Simulation summary

## Ti4FePd3 (P4/mmm), (110) surface, 10.0 Å film
PBEsol results
γ_surf: 2.08 J/m²

## ScSr2O3F (P4/nmm, #129)
SevenNet-0 (machine-learned potential) results
elastic stiffness coefficient c44: 34.34 GPa
VRH Poisson's ratio: 0.302
polycrystalline longitudinal elastic wave velocity v_l: 5.777 km s⁻¹
polycrystalline transverse sound velocity: 3.077 km s⁻¹
Debye temperature from elastic wave velocities: 410.1 K

## stannite-type ZnCu2GeTe4, Co_Ge defect, 1 out of 4
PBEsol results
remark: doubtful: the moment doesn't fit the electron count, so bands are partly filled on this k-mesh
calculated occupied-unoccupied gap: 0.000 eV

## Nb2CN (Cmc2_1, #36), C_N× defect, 32 atoms/cell
r²SCAN results
N(E) within ~0.4 eV of E_F: 0.542 states/eV per atom

## BaB2SnO6 (R-3, #148), In_Sn defect, 1 out of 4
mTASK results
calculated width of the largest electronic gap close to E_F: 5.660 eV
calculated occupied-unoccupied gap: 0.000 eV

## Cd2K2F2BrCl3 (Pm, #6)
HSE06 results
cell volume per atom: 27.9 Å³/atom

## In2AlTe4 (I-42m)
PBEsol results
lattice parameter a: 6.940 Å
lattice constant c: 9.847 Å
mass density: 5.370 g/cm^3
mean NN distance: 2.704 Å
avg. distance from In to its 4 NNs: 2.884 Å

## (10-11) Nb2Ta2C3 surface (R-3m, #166), 10.7 Å slab
HISS results
remark: doubtful: the cells may differ in a second way, such as a distortion that only some of them made, so their differences needn't come from the stated change
workfunction: 4.53 eV

## ordered Cd0.2Zn0.8S0.4Te0.6 (R3m, #160)
Stillinger-Weber (force field) results
lowest optical phonon frequency at Γ (imaginary shown as negative): 39.12 1/cm

## MgVO3 (Cmcm), (110) surface, 4.7 Å film
HSE06 results
γ_surf: 1.28 J/m²

## CdHg4S2Se3 (I-4m2), (100) surface, 4.3 Å film
LDA results
CBM depth below vacuum: 4.22 eV

## AgCu3 (P4/mmm), (110) surface, 11.4 Å film
HSE03 results
remark: doubtful
N(E) within ~0.2 eV of E_F: 0.275 states/eV per atom

## Cu2LuYC2 (Fmmm, #69)
PET-OMat-S (machine-learned potential) results
compression modulus: 121 GPa

## Cu5Mg (F-43m, #216), Pb_Mg defect, 1 out of 4
r²SCAN results
substitution energy: 1.06 eV

## Ga2AlN3 (Pm)
HSE06 results
calculated width of the largest electronic gap close to E_F: 3.696 eV
calculated occupied-unoccupied gap: 3.696 eV
lab value: Ga2AlN3 (alloy, P63mc): band gap = 4.09 eV (film, photoluminescence peak)

## SnGe3 (I-42d), neutral Sn vacancy, 32-atom cell, Ge-rich
r²SCAN results
defect formation enthalpy ΔH_f: 2.99 eV

## Cr4AuGaC2 (P-6m2)
r²SCAN results
remark: doubtful: the cells may be in different spin or electronic states, so their differences needn't come from the stated change
N(E) within ~0.4 eV of E_F: 0.919 states/eV per atom

## ordered Hf3.5Ti0.5MoIr3 (C2, #5)
MACE-MPA-0 (machine-learned potential) results
cell volume per atom: 17.2 Å³/atom

## Sn3Pd2RhY2La (Amm2, #38)
HSE06 results
remark: doubtful: it includes the strain energy of another functional's geometry
ΔE_f: -1.12 eV atom⁻¹

## RbH4VO2F4 (C2/c), neutral H interstitial, 24-atom cell
WC results
M_tot per cell: 5 μB
maximum spin magnetic moment on a single atom: 2.316 μB

## (010) ZnSr2GeN surface (P2_1/m, #11), 7.5 Å slab
optB88-vdW results
N(E) within ~0.2 eV of E_F: 0.730 states/eV per atom

## PbSn3Te4 (Cmmm)
PET-OMAD-S (machine-learned potential) results
ΔE_f: -0.31 eV atom⁻¹

## Pt2La3Ca (Pmc2_1, #26)
LAK results
N(E) within ~0.4 eV of E_F: 0.906 states/eV per atom

## CdBa2Sb2 (Ibam, #72), Cd_Ba× defect, 30 atoms/cell
TASK results
calculated width of the largest electronic gap close to E_F: 0.871 eV
calculated occupied-unoccupied gap: 0.871 eV